Simulation summary

## orthorhombic Ru2Si (Pnma), constrained to the Ni2Si lattice
DFT (PBE) results
mean density of states in a window of roughly ±0.4 eV centred on EF: 0.587 states/eV per atom

## cubic ordered Zn0.25Cd0.75O (Pm-3m)
WC results
mean density of states in a window of roughly ±0.4 eV centred on EF: 0.051 states/eV per atom

## monoclinic Rh6ScC2Se2 (Pm), +1% (010) biaxial strain
DFT (PBEsol) results
mean density of states in a window of roughly ±0.4 eV centred on EF: 0.608 states/eV per atom
ΔE vs. the undeformed cell: 1.045 meV/atom
mean in-plane stress σ∥ (positive = tensile): 1.448 GPa

## AlMo3C2 MAX phase, +2.4% biaxial strain in (0001), no Poisson relaxation
AM05 results
mean density of states in a window of roughly ±0.4 eV centred on EF: 0.743 states/eV per atom

## trigonal Al6N5P (P3m1), +2% biaxial strain in (0001), no Poisson relaxation
DFT (r2SCAN) results
mean density of states in a window of roughly ±0.4 eV centred on EF: 0.029 states/eV per atom
ΔE vs. the undeformed cell: 11.67 meV/atom
mean in-plane stress σ∥ (positive = tensile): 7.708 GPa

## Ta4NbW3C4 (Pm)
r²SCAN+rVV10 results
mean density of states in a window of roughly ±0.4 eV centred on EF: 0.351 states/eV per atom

## trigonal CrMo2Hf3N6 (P3m1), ε = +2% along [11-20], all other strain components zero
DFT (PBEsol) results
remark: not the ground state
mean density of states in a window of roughly ±0.4 eV centred on EF: 0.422 states/eV per atom
spin polarisation near the Fermi level: 5.88 %
highest spin magnetic moment among all atomic sites: 1.733 μB
ΔE vs. the undeformed cell: 5.731 meV/atom
stress along the uniaxial loading direction (positive for tension): 8.587 GPa

## rock-salt HgTe (Fm-3m), started as rocksalt
DFT (LDA) results
mean density of states in a window of roughly ±0.4 eV centred on EF: 0.523 states/eV per atom

## trigonal ordered TiS1.5Te0.5 (P3m1), constrained to the Mo2S3Te lattice
rev-vdW-DF2 results
remark: doubtful
mean density of states in a window of roughly ±0.4 eV centred on EF: 0.605 states/eV per atom
spin polarisation near the Fermi level: 12.02 %

## HfZrN2 (C2/m), +2% uniaxial strain along [100]
optB88-vdW results
mean density of states in a window of roughly ±0.4 eV centred on EF: 0.317 states/eV per atom

## orthorhombic NiCo5Fe6 (Pmmm)
DFT (PBE) results
mean density of states in a window of roughly ±0.4 eV centred on EF: 0.853 states/eV per atom
spin polarisation near the Fermi level: -62.19 %
highest spin magnetic moment among all atomic sites: 2.748 μB

## orthorhombic ordered Ta0.125Nb0.875N (Pmm2), +1.5% uniaxial deformation along [010]
DFT (r2SCAN) results
mean density of states in a window of roughly ±0.4 eV centred on EF: 0.170 states/eV per atom
ΔE vs. the undeformed cell: 4.235 meV/atom
stress along the uniaxial loading direction (positive for tension): 8.864 GPa

## hexagonal Fe4MnNb (P-6m2)
DFT (PBEsol) results
mean density of states in a window of roughly ±0.4 eV centred on EF: 1.100 states/eV per atom
spin polarisation near the Fermi level: 2.74 %
highest spin magnetic moment among all atomic sites: 3.301 μB

## rhombohedral Bi
DFT (PBEsol) results
remark: doubtful
mean density of states in a window of roughly ±0.4 eV centred on EF: 0.169 states/eV per atom

## orthorhombic IrRhO4 (Pmn21), +2.25% uniaxial deformation along [100]
DFT (r2SCAN) results
mean density of states in a window of roughly ±0.4 eV centred on EF: 0.499 states/eV per atom

## trigonal SnSSe (P3m1)
PBE+D3(BJ) results
mean density of states in a window of roughly ±0.4 eV centred on EF: 0.390 states/eV per atom

## orthorhombic CuBaF4 (Cmc21)
DFT (LDA) results
remark: doubtful: this method may have relaxed the cell to another structure than the given one
mean density of states in a window of roughly ±0.4 eV centred on EF: 0.309 states/eV per atom

## trigonal Sn6S (P-31c), +1% (0001) biaxial strain
rev-vdW-DF2 results
mean density of states in a window of roughly ±0.4 eV centred on EF: 0.523 states/eV per atom
mean in-plane stress σ∥ (positive = tensile): 0.774 GPa

## Cu4Mn4PAs3 (Amm2), +2% biaxial strain in the (001) plane
DFT (PBEsol) results
remark: not the ground state
mean density of states in a window of roughly ±0.4 eV centred on EF: 0.640 states/eV per atom
spin polarisation near the Fermi level: -14.94 %
highest spin magnetic moment among all atomic sites: 3.004 μB
ΔE vs. the undeformed cell: 2.826 meV/atom

## orthorhombic VYO3, initial structure: P21/c
DFT (PBE) results
mean density of states in a window of roughly ±0.4 eV centred on EF: 0.473 states/eV per atom
spin polarisation near the Fermi level: 99.63 %
highest spin magnetic moment among all atomic sites: 1.736 μB
measured: ordered moment = 1.6 μB (distorted perovskite, below 71 K, for V, neutron scattering)

## monoclinic Si6C5Ge (Cm)
DFT (PBEsol) results
mean density of states in a window of roughly ±0.4 eV centred on EF: 0.089 states/eV per atom

## monoclinic Sn4Ni3Co3S4 (Cm), +1.6% (001) biaxial strain
DFT (r2SCAN) results
mean density of states in a window of roughly ±0.4 eV centred on EF: 0.592 states/eV per atom

## cubic PtAg3 (Pm-3m)
DFT (r2SCAN) results
mean density of states in a window of roughly ±0.4 eV centred on EF: 0.285 states/eV per atom

## orthorhombic FeSe (Cmme), -1.5% (001) biaxial strain
rVV10 results
mean density of states in a window of roughly ±0.4 eV centred on EF: 0.666 states/eV per atom
highest spin magnetic moment among all atomic sites: 1.706 μB
ΔE vs. the undeformed cell: 1.926 meV/atom
mean in-plane stress σ∥ (positive = tensile): -1.069 GPa